HgF (#139) (at 1.5 GPa) was studied in DFT-LDA, where its volume equals 16.5 Å³/atom. As measured, HgF (I4/mmm) at ambient pressure has a volume of 18.25 Å³/atom (diffraction). Within HSE06 hybrid DFT, gamma-TeO2 (P212121) (-1% uniaxial strain along [001]) is found to have a longest distance from O to its first shell of neighbours of 2.066 Å and a mean transverse strain of 0.258 %. Within GGA-PBEsol, Ag8Fe (#139) (remark: not the ground state) is found to have a net magnetic moment of 0.33 μB/atom. C12H30I4N2 (#12) (at 6 GPa) was studied in HISS+SOC (remark: doubtful), where its hole mass (harmonic mean over directions) equals 2.204 m_e. Rb3TeO3F3 (#146) was studied in r2SCAN0, where its theoretical smallest direct gap equals 5.745 eV. Hf2NbSn (#63) was studied in HSE06 hybrid DFT, where its density of states within about 0.2 eV of the Fermi level equals 0.608 states/eV per atom. YLuSi2O7 (#5) was studied in GGA-PBEsol, where its volume equals 12.8 Å³/atom. C2H6Br5SeTa (#36) (at 2 GPa) was studied in PET-OMat-S+D3(BJ) (machine-learned potential) (remark: without LO-TO splitting), where its highest zone-center phonon frequency equals 3124 cm-1. Within DFT-LDA, Mo3WTe8 (#44) (under uniaxial strain of -2.4% in the [100] direction) is found to have an energy relative to the unstrained cell of 6.285 meV/atom and a uniaxial stress, positive in tension of -3.548 GPa. AtBr2Cl (Cmc21) was studied in r2SCAN+D4, where its formation energy equals -0.49 eV/atom. NbO-type MoN was studied in SevenNet-0 (machine-learned potential), where its shear modulus (Hill average) equals 84.87 GPa, its Young's modulus (Hill average) equals 229.7 GPa, its energy relative to the P63/mmc structure equals 94.68 meV/atom, its Poisson's ratio (Hill average) equals 0.353, its longitudinal speed of sound in a polycrystal equals 6.934 km/s and its transverse speed of sound in a polycrystal equals 3.302 km/s. In experiments on MoN (P63mc), the shear modulus is 190 GPa (ultrasonic sound velocities). YPd2Zn3 (#191) was studied in GGA-PBEsol (remark: without LO-TO splitting), where its highest zone-center phonon frequency equals 259 cm-1. KRuO3 (#148) was studied in OFR2 (remark: doubtful: it includes the strain energy of another functional's geometry), where its formation energy equals -1.33 eV/atom. Cd3Hg2SeTe4 (R3m) was studied in Stillinger-Weber (force field), where its elastic constant C44 equals 17.06 GPa, its Poisson's ratio (Hill average) equals 0.314, its longitudinal speed of sound in a polycrystal equals 3.209 km/s, its transverse speed of sound in a polycrystal equals 1.673 km/s and its elastic Debye temperature equals 174.4 K. Bi2Sb2O3 (#166) was studied in rev-vdW-DF2, where its density of states within about 0.2 eV of the Fermi level equals 0.163 states/eV per atom. Within r2SCAN meta-GGA, an atomically thin sheet of Mo2S2SeTe is found to have a formation energy of -0.73 eV/atom.